Computed values

## MoCrCN in P3m1, trigonal, (11-20) slab, film thickness 5.6 Å
r2SCAN results
mean nearest-neighbour distance: 1.952 angstrom
separation of the film's two opposite outermost atomic planes: 4.205 angstrom
shortest interatomic distance: 1.855 angstrom

## AlB₄P₃As₂ in R3m, rhombohedral, Sb at the As position (4-fold site), 1 of 14 replaced
HISS results
calculated largest energy gap near the Fermi level: 1.224 eV
calculated HOMO-LUMO energy gap ΔE_HL: 1.224 eV

## Cu₇Ag in Fmmm, orthorhombic, Au at the Ag position, 1 of 4 replaced
PET-OMAD-S (machine-learned potential) results
substitutional energy: -0.48 eV

## AlAgSiO₄ in I-4, tetragonal, B at the Si position, 1 of 5 replaced
DD-PBE0 results
calculated largest energy gap near the Fermi level: 3.703 eV
calculated HOMO-LUMO energy gap ΔE_HL: 1.314 eV
cell spin magnetic moment: 1 μB
highest spin moment of any atom: 0.121 μB

## Zr2NiCu3Si4 in P-4m2, Ag substituting for Cu (site 1 of 3), 1 in 12
r2SCAN+SOC results
remark: doubtful: it includes the strain energy of another functional's geometry
substitutional energy: 1.42 eV

## Al₂GaIn₃As₆ in Cm, monoclinic, Sn at the In position (site 2 of 3), 1 of 9 replaced
PET-OMAD-S (machine-learned potential) results
substitutional energy: 0.37 eV

## La3LuCo2Sn5 in Cm
PET-OMat-S (machine-learned potential) results
polycrystalline shear modulus in the Voigt-Reuss-Hill approximation: 29.75 GPa
Young's modulus (Voigt–Reuss–Hill average): 77.48 GPa
max. Γ phonon freq. (computed cell): 209.9 1/cm
excess enthalpy over a mechanical mixture of C2/m Lu₄Co₂Sn₅ and C2/m La₄Co₂Sn₅: 14.21 meV atom⁻¹
Hill-averaged Poisson ratio: 0.302
longitudinal sound speed in the polycrystalline material: 3.682 km/s

## GaAu₂Te₃ in Cc, monoclinic, (010) slab, film thickness 13.1 Å
r2SCAN results
work function φ: 5.08 eV

## Zn₂TiHf₇Ge₂C₄ in Aem2, orthorhombic, distant dopant pair
HSE06 results
average DOS within approximately ±0.4 eV of the Fermi level: 0.321 states/eV per atom

## AgCo₂ in P-3m1, trigonal
HSE06 results
average DOS within approximately ±0.2 eV of the Fermi level: 0.205 states/eV per atom
DOS spin polarization near E_F: 5.52 %
highest spin moment of any atom: 2.229 μB

## RhIr₂VY₂ in C2/m, monoclinic
HSE06 results
average DOS within approximately ±0.4 eV of the Fermi level: 0.359 states/eV per atom

## SnCd₅ZnO₈ in Immm, orthorhombic
HSEsol results
calculated band gap E_g: 1.29 eV

## Ga₅PAs₃Sb in R3m, rhombohedral
HSE06 results
calculated largest energy gap near the Fermi level: 0.466 eV
calculated HOMO-LUMO energy gap ΔE_HL: 0.466 eV

## HfTi7Al2N6 in P3m1
PBEsol results
heat of formation: -1.60 eV per atom

## MnCrO₄ in Cmcm, orthorhombic
r2SCAN results
remark: not the ground state; doubtful
cell length b: 8.202 angstrom
lattice parameter c: 6.398 angstrom
observed: a = 5.588, b = 8.457, c = 6.521 Å (298 K, diffraction, on the paper's own axes)

## Ru4IrNiAl4 in P4mm
r2SCAN results
heat of formation: -0.53 eV per atom